First-principles data

| crystal | space group | system | functional | remark | result | experimental value |
|---|---|---|---|---|---|---|
| nickel | - | - | DFT-r2SCAN | - | total magnetic moment per atom 0.7 μB/atom | saturation moment per atom = 0.61 μB (fcc) |
| niobium-tin | #221 | 3 GPa | DFT-r2SCAN | - | unit-cell edge length a 4.187 Å; density 8.988 g/cm³; mean NN distance 2.961 Å; d$_{min}$(Nb–first shell) 2.961 Å; maximum first-shell bond length around niobium 2.961 Å; volume change -1.722 % | Nb3Sn (Cr3Si type, Pm-3n) at ambient pressure: density = 8.92 g/cm³ (from X-ray cell, X-ray density) |
| VW$_3$O$_8$ | #12 | - | DFT-PBEsol | - | volume per atom 11 A^3/atom | - |
| InScYN$_3$ | #156 | - | DFT-PBE | doubtful: it includes the strain energy of another functional's geometry | formation energy -1.1 eV atom⁻¹ | - |
| open-framework silicon (Si24) | - | - | GFN1-xTB (tight binding) | - | bulk modulus B 72 GPa | bulk modulus = 91 GPa (powder, synchrotron X-ray diffraction in a diamond anvil cell) |
| Cu$_3$Co$_3$Fe$_2$ | #99 | (001) biaxial strain, ε = +1.2% | DFT-PBE | - | total magnetic moment per atom 1.3 μB/atom | - |
| lithium molybdate | #227 | - | DFT-PBEsol | - | bulk modulus B 72 GPa | - |
| Ge$_3$Br$_2$I$_4$ | #164 | +2% equibiaxial strain in (0001), other strain components zero | optB88-vdW | - | energy relative to the unstrained structure 4.386 meV atom⁻¹; mean in-plane stress (negative in compression) 0.951 GPa | - |
| YNbO4 | P-4m2 | at 12 GPa | DFT-PBE | doubtful | hole effective mass (harmonic mean over directions) 1.437 m₀ | - |
| HfZr3O8 | P-4m2 | +1.6% uniaxial strain along [110] | DFT-r2SCAN | - | volume per atom 11 A^3/atom | - |
| Zn6GaAl3O12 | Cm | +1% biaxial strain in the (001) plane | DFT-r2SCAN | - | maximum first-shell bond length around aluminum 2.042 Å; perpendicular strain ε$_⊥$ along the (001) normal -1.118 % | - |
| Hf$_3$S$_4$Se$_2$ | - | 2D form, biaxial strain ε$_∥$ = -1.5% | WC | doubtful | electron effective mass 0.37 m₀ | - |